Calculated properties

| Crystal | Symmetry | System | Theory | Remark | Result | expt. |
|---|---|---|---|---|---|---|
| 8H-silicon carbide | P6<sub>3</sub>mc, hexagonal | uniaxially strained by +3% along [1-100], zero transverse strain | PBEsol | - | low-frequency dielectric constant 10.8 | unstrained SiC (6H, P63mc): static permittivity 9.66 (300 K) |
| monoclinic Rb<sub>2</sub>AuCuSe<sub>2</sub> | C2/m, monoclinic | uniaxially strained by -1% along [001] | r²SCAN | - | longest Rb bond length in the first coordination shell 3.692 angstrom; strain averaged over the two transverse directions 0.276 % | - |
| rhombohedral MgSc<sub>2</sub>SnO<sub>6</sub> | R3, rhombohedral | pressure: 12 GPa | r²SCAN | without LO-TO splitting | highest phonon wavenumber at q = 0 (without LO–TO splitting) 701 cm⁻¹ | - |
| Ca3SnSe4 | Cmmm | - | r²SCAN | - | volume per atom 26.8 Å³ per atom | - |
| tetragonal Y<sub>3</sub>Ru<sub>2</sub>Au | P4/mmm, tetragonal | uniaxially strained by -1.5% along [100] | r2SCAN-L | - | volume per atom 20.8 Å³ per atom | - |
| cubic ZrTa<sub>3</sub>C<sub>4</sub> | Pm-3m, cubic | - | PBEsol | - | enthalpy of formation -0.75 eV atom⁻¹ | - |
| monoclinic SnGe<sub>2</sub>S<sub>6</sub> | C2/c, monoclinic | - | PBEsol | - | electron band mass 0.38 m_e | - |
| tetragonal PbTiO3 | P4mm | +3% biaxial strain in the (110) plane | r²SCAN | - | volume per atom 13.6 Å³ per atom | unstrained PbTiO3 (P4mm): volume 12.63 Å³/atom (diffraction) |